MnPt5 (space group Cmmm) / r2SCAN / V/N: 15.1 Å3/atom
GaGeSe (space group R-3m) / r2SCAN+rVV10 / V/N: 24.1 Å3/atom
ZnRu47Co16 (space group No. 8) / r2SCAN / V/N: 12.8 Å3/atom
Cu3Nb2O8 (space group P-1) / r2SCANh / V/N: 11.4 Å3/atom
AlIn7Sb8 (space group No. 216) / HSE06+D3 / V/N: 32.7 Å3/atom
SnYb (space group No. 123) / r2SCAN / V/N: 26.4 Å3/atom [measured: volume = 27.06 Å³/atom (diffraction)]
Sr7Pd4 (space group C2/m) / r2SCAN / V/N: 32.3 Å3/atom
GdLi3I3Br3 (space group No. 146) / r2SCAN+rVV10 / V/N: 29.1 Å3/atom
AlMoGe (space group No. 43) / r2SCAN / V/N: 14.9 Å3/atom
WV7Cu16Cs8Se32 (space group No. 1) / r2SCAN+rVV10 / V/N: 25.9 Å3/atom
TcLa16O16Se3S8 (space group No. 8) / r2SCAN / V/N: 20.9 Å3/atom
SnPtSc (space group No. 190) / r2SCAN / V/N: 19.4 Å3/atom [measured: volume = 19.13 Å³/atom (diffraction)]
Zr5Ge4 (space group No. 92) / r2SCAN / V/N: 19.3 Å3/atom
CdP4 (space group No. 14) / r2SCAN / V/N: 20.7 Å3/atom [measured: volume = 20.67 Å³/atom (diffraction)]
SrZnFe(PO4)2 (space group P-1) / HSE06 / V/N: 12.1 Å3/atom
Sn5Ir3La2 (space group No. 72) / r2SCAN / V/N: 22.8 Å3/atom
Li2C2O2N8·4H2O (space group No. 2) / r2SCAN+D4 / V/N: 8.9 Å3/atom
Ga3PtCa (space group No. 107) / r2SCAN / V/N: 19.3 Å3/atom
TiP-type HfAs (space group No. 194) / r2SCAN / V/N: 19.7 Å3/atom
TaZrTe4 (space group No. 164) / r2SCAN+rVV10 / V/N: 29.0 Å3/atom
Ni3Sb (space group Pm-3m) / r2SCAN / V/N: 12.6 Å3/atom [measured: Ni3Sb (Pmmn): volume = 13.02 Å³/atom (diffraction)]
LaTl3O6 (space group No. 11) / r2SCAN / V/N: 14.4 Å3/atom
GaBe2CuS4 (space group No. 121) / r2SCAN+rVV10 / V/N: 16.3 Å3/atom
Mg7Cd24BeTe32 (space group Fmm2) / HSEsol / V/N: 33.3 Å3/atom